Simulation summary

- O18 Se5 Sr2 V3 (Pnma): HSEsol volume per atom 14.1 Å^3/atom [experimental value: volume 14.57 Å³/atom (293 K, diffraction)]